Computed values

ordered GaAs₀.₈₇₅P₀.₁₂₅ in P3m1, -0.8% (0001) biaxial strain
functional: LDA
calculated smallest direct gap: 0.659 eV

Br₂ClCsPb in P4/mmm
functional: WC
calculated band gap: 1.53 eV
measured: Br2ClCsPb (alloy, Pnma): band gap = 2.59 eV

Al₃Ga₃N₄Sb₂ in P3m1, under 4 GPa
functional: rev-vdW-DF2
volume: 14.9 Å³/atom

iron palladium (FePd) in P6₃/mmc, -2% (0001) biaxial strain
functional: PBEsol
density of states within about 0.2 eV of the Fermi level: 0.713 states/eV per atom
mean Fermi velocity: 4.211 10⁵ m/s
spin polarisation near the Fermi level: -58.98 %
largest spin moment on one atom: 2.812 μB
mean in-plane stress, positive in tension: -8.267 GPa
measured: unstrained FePd (P4/mmm): ordered moment = 2.9 μB (for Fe, neutron diffraction)

wurtzite GaN in P63mc, +1% uniaxial strain along [1-100]
functional: PBE
lattice constant a: 3.241 Å
lattice constant c: 5.236 Å
density: 5.877 g/cm³
mean distance to the nearest neighbour: 1.971 Å
shortest distance from N to its first shell of neighbours: 1.971 Å
longest distance from N to its first shell of neighbours: 1.977 Å
measured: unstrained GaN (P63mc): density = 6.1 g/cm³ (298 K); unstrained GaN (hexagonal, P63mc): a = 3.189, c = 5.185 Å

CSiZr₂ in R3̄m, under 2 GPa
functional: PBE
lattice constant c: 19.98 Å
density: 5.799 g/cm³
mean distance to the nearest neighbour: 2.433 Å

As₄Cl₃P₃ in Pc
functional: PBEsol+D3
hole mass (harmonic mean over directions): 1.618 m_e

AlGa₂O₆Sc in R3, same cell size and shape as ScIn₂AlO₆
functional: PBE
calculated band gap: 2.31 eV

ordered Sn₀.₁Si₀.₉ in I4̄m2, [001] axis strained uniaxially by -1%
functional: PET-MAD-S 1.6 (machine-learned potential)
volume: 21.4 Å³/atom

ordered Ge₀.₂Si₀.₈ in R3̄m, +5.4% [112̄0]/[11̄00] shear strain
functional: PET-OMat-S (machine-learned potential)
energy relative to the unstrained cell: 11.67 meV/atom
shear stress: 3.246 GPa

Co₂Pd₃Si₁₀ in I4/mmm, -1.6% (001) biaxial strain
functional: r2SCAN
density of states within about 0.4 eV of the Fermi level: 0.262 states/eV per atom
energy relative to the unstrained cell: 2.699 meV/atom
mean in-plane stress, positive in tension: -1.639 GPa

BrClP₂Zr₂, freestanding sheet, -2% equibiaxial in-plane strain
functional: HSE06
calculated band gap: 0.00 eV

AuSmSn in P6₃mc
functional: MACE-MPA-0 (machine-learned potential)
formation energy: -0.85 eV/atom

zinc-blende cadmium telluride, [111] axis strained uniaxially by +0.5%
functional: PBE
energy relative to the unstrained cell: 0.139 meV/atom
uniaxial stress, positive in tension: 0.240 GPa

CaNi₂P₂ in I4/mmm, +3.6% strain along [001], no Poisson relaxation
functional: PBEsol
density of states within about 0.2 eV of the Fermi level: 0.472 states/eV per atom
energy relative to the unstrained cell: 11.90 meV/atom
uniaxial stress, positive in tension: 7.326 GPa

Ca₂Na₂O₁₀V₃ in I4/mmm
functional: PBE+U
formation energy: -2.62 eV/atom

rock-salt ZrN in Fm-3m
functional: PBE
volume: 12.1 Å³/atom
measured: volume = 11.99 Å³/atom (diffraction)

delta-AuSn in P6₃/mmc
functional: r2SCAN
volume: 23.0 Å³/atom
measured: volume = 22.35 Å³/atom (diffraction)

MgCdTe2 in I-42d, +1% uniaxial strain along [001]
functional: PBE0
calculated band gap: 3.02 eV

CdHg3S2Se2 in P3m1
functional: Stillinger-Weber (force field)
lowest optical phonon at the zone centre (negative if imaginary): 36.00 cm⁻¹

CoW₇ in C2/m, same cell size and shape as W₇Mo
functional: r2SCAN
magnetic moment: 0.28 μB/atom

LaRu2Cd2B in P4/mmm
functional: PBEsol
remark: without LO-TO splitting
highest zone-center phonon: 452 cm-1

ordered Cd₀.₅Hg₀.₅S in Cm, [100] axis strained uniaxially by +0.5%
functional: PET-MAD-S 1.6 (machine-learned potential)
volume: 25.8 Å³/atom

BrIPb, freestanding sheet
functional: r2SCAN
remark: doubtful
ionization potential: 6.77 eV